Calculations on ordered Mg$_{0.5}$Zn$_{0.5}$Se (P-4m2) ([100], [001] shear strain component = +1.5%) with GW (G0W0@HSE06) yield a calculated VBM–CBM gap of 3.55 eV.
Experimentally, unstrained CoGe (P213) has a band gap of 0 eV (metallic, no gap). With GGA-PBEsol, we obtain for CoGe (Pnma) (biaxial ε$_∥$ = -1%, (010) plane) a calculated VBM–CBM gap of 0.00 eV.
Calculations on GaNaSn (P6$_3$/mmc) with SevenNet-l3i5 (machine-learned potential) (remark: doubtful: it relaxed to a cell whose proportions differ from the given one's by over 8%) yield a modulus of rigidity (Hill average) of 8.64 GPa, a Hill-averaged Young's modulus of 22.97 GPa, a C11 of 66.26 GPa, a C12 of 33.54 GPa, a C13 of 18.36 GPa and a C33 of 13.73 GPa.
Calculations on ordered Ti$_3$In$_{0.5}$Ga$_{0.5}$ (P-6m2) with MS2 yield a DOS within ~0.2 eV of E$_F$ of 0.860 states/eV per atom.
Calculations on FeNi$_4$ (Immm) with PET-OMat-S (machine-learned potential) yield a K$_0$ of 181 GPa.
With r²SCAN, we obtain for Cd$_2$S$_3$TeZn$_2$ (P3m1) a lowest zone-center optical phonon frequency (negative if imaginary) of 28.31 cm-1, a lattice thermal conductivity at 300 K, averaged over x, y and z of 3.323 W m⁻¹ K⁻¹, an in-plane (⊥ c) lattice thermal conductivity at 300 K of 3.782 W m⁻¹ K⁻¹ and an average lattice thermal conductivity of the isotopically pure crystal at 300 K of 3.385 W m⁻¹ K⁻¹.
With HSE, we obtain for Cl$_6$KMnSc (P312) an E$_f$ of -2.08 eV atom⁻¹.
Calculations on NiO (R-3m) (-3% uniaxial deformation along [1-100]) with rigid-ion Morse (force field) yield a max. Γ phonon freq. (computed cell) of 734.7 cm-1, a strain energy per atom of 7.810 meV per atom and a uniaxial stress σ (positive in tension) of -9.050 GPa.
Calculations on Br$_3$ClGeNa$_2$ (Amm2) with LDA yield a polycrystalline transverse sound velocity of 1.755 km s⁻¹ and a Debye temperature from elastic constants of 197.4 K.
With GGA-PBEsol, we obtain for AlAs$_3$Ga$_3$N (P3m1) a lowest zone-center optical phonon frequency (negative if imaginary) of 46.83 cm-1.
Calculations on BeCd$_4$SeTe$_4$ (I-4m2) with r²SCAN yield a mean atomic volume of 31.2 A^3/atom.
With r²SCAN, we obtain for Al$_3$Bi$_4$GaO$_{12}$ (P-1) a direction-averaged hole mass m$_h$ (harmonic mean) of 1.681 m_0.